When B3 silver monochloride (uniaxial strain ε = +2% along [110]) is calculated with DFT (PBE) (remark: doubtful), the static k value is 7.5. Experiment gives unstrained AgCl (Fm-3m) a static permittivity of 11.2 (293 K, at 10 kHz).
We ran PET-OMat-S (machine-learned potential) on HfSi4C5 (space group P3m1) and found that its elastic stiffness coefficient c11 is 388.3 GPa, its elastic stiffness coefficient c12 is 100.9 GPa, its elastic stiffness coefficient c13 is 61.45 GPa, its elastic stiffness coefficient c33 is 458.5 GPa and its elastic stiffness coefficient c44 is -29.34 GPa.
When BaMnSb2 (space group I4/mmm) (under 4 GPa) is calculated with HSEsol, the maximum local spin moment is 4.168 μB. Experiment gives BaMnSb2 (I4/mmm) an ordered moment of 3.95 μB (for Mn, at 4 K, by neutron diffraction, on a single crystal).
We ran LAK on TiNbAlC (space group P-3m1) (ordered, space group P-3m1, 17% unlike pairs) and found that its density of electronic states g(E) within roughly 0.4 eV on either side of the Fermi level is 0.328 states/eV per atom.
We ran GFN1-xTB (tight binding) on Mo4S3Se4Te (space group Pm) (uniaxial strain ε = -1% along [010]) (remark: doubtful: it relaxed to a cell whose proportions differ from the given one's by over 8%) and found that its mean atomic volume is 19.0 Å³ per atom.
When Ru2Co2NiSi10 (space group R3m) (under biaxial strain of +3% in the (0001) plane) is calculated with DFT (PBEsol), the mean atomic volume is 13.9 Å³ per atom.
When Sc2InN3 (space group P-3m1) is calculated with DFT (PBEsol), the E_form is -1.32 eV per atom.
When GaAlNAs (space group R3m) is calculated with DFT (PBE), the density of electronic states g(E) within roughly 0.2 eV on either side of the Fermi level is 0.144 states/eV per atom and the average Fermi velocity is 3.977 10⁵ m/s.
We ran HSE06@PBE on LaLuAl2O6 (space group P4/mmm) and found that its theoretical energy band gap is 4.94 eV.
When Sn2Ge5Si (space group P3m1) is calculated with DFT (PBE), the E_form is 0.08 eV per atom.
When NaLaTi2O6 (space group I-42m) (+2.4% biaxial strain in the (100) plane) is calculated with DFT (PBEsol), the theoretical energy band gap is 1.89 eV.
When InGaAlN3 (space group P3m1) is calculated with DFT (LDA) (remark: doubtful), the ⟨ε_∞⟩ is 6.510.
We ran DFT (PBE) on fcc platinum and found that its lattice constant a is 3.968 Å, its crystallographic density D_x is 20.73 g/cm3 and its average nearest-neighbor distance is 2.806 Å. As measured, Pt (Fm-3m) has a = 3.92 Å (fcc) and a density of 21.37 g/cm³ (fcc, 293 K).
We ran MACE-MPA-0 (machine-learned potential) on Zn2In2O5 (space group P63/mmc) and found that its bulk modulus is 136 GPa.
When LaBiTi2O6 (space group R32) (under 7.5 GPa) is calculated with LAK, the density of electronic states g(E) within roughly 0.2 eV on either side of the Fermi level is 0.362 states/eV per atom.
When HfTa2TiO8 (space group Pm) (under 8 GPa) is calculated with DFT (r2SCAN), the lattice constant a is 4.741 Å, the cell parameter along the b axis is 3.034 Å, the c is 9.473 Å, the crystallographic density D_x is 8.728 g/cm3, the average nearest-neighbor distance is 1.977 Å and the average nearest-neighbor distance at the 6-coordinate Ta site is 2.022 Å.
We ran DFT (PBE) on ScTi2FeO6 (space group R3) and found that its density of electronic states g(E) within roughly 0.2 eV on either side of the Fermi level is 0.367 states/eV per atom, its spin polarization near E_F is -99.34 % and its maximum local spin moment is 3.353 μB.
When HfMoN2 (space group P-3m1) (under biaxial strain of +1% in the (11-20) plane) is calculated with PET-MAD-S 1.6 (machine-learned potential), the strain energy is 3.591 meV atom⁻¹ and the mean in-plane stress σ_∥ (positive = tensile) is 5.283 GPa.
When Nb6InPb (space group Pm-3) is calculated with MACE-MPA-0 (machine-learned potential), the Hill-averaged shear modulus G_H is 57.83 GPa, the Hill Young's modulus E_H is 150.2 GPa, the elastic stiffness coefficient c11 is 203.2 GPa, the elastic stiffness coefficient c12 is 85.05 GPa and the elastic stiffness coefficient c44 is 57.01 GPa.
When Mo3InSe3 (space group P63/m) (under biaxial strain of -1% in the (0001) plane) is calculated with DFT (PBEsol), the ε_⊥ (normal to the (0001) plane) is 0.239 %.
We ran DFT (PBEsol) on TaCr3Si4 (space group R3) (uniaxial strain ε = +2% along [0001]) and found that its mean strain normal to the load axis is -0.546 %.
When Ce3TaO6Cl3 (space group P63/m) (under biaxial strain of +2.4% in the (0001) plane) is calculated with DFT (PBEsol), the ε_⊥ (normal to the (0001) plane) is -0.981 %.
We ran PET-OMat-S (machine-learned potential) on Ag3Cu2In (space group P-6m2) (under biaxial strain of -1.5% in the (0001) plane) and found that its strain energy is 3.308 meV atom⁻¹ and its mean in-plane stress σ_∥ (positive = tensile) is -1.993 GPa.
We ran GFN1-xTB (tight binding) on 14H-carborundum (under biaxial strain of +1.6% in the (0001) plane, other dimensions fixed) and found that its strain energy is 9.119 meV atom⁻¹ and its mean in-plane stress σ_∥ (positive = tensile) is 7.818 GPa.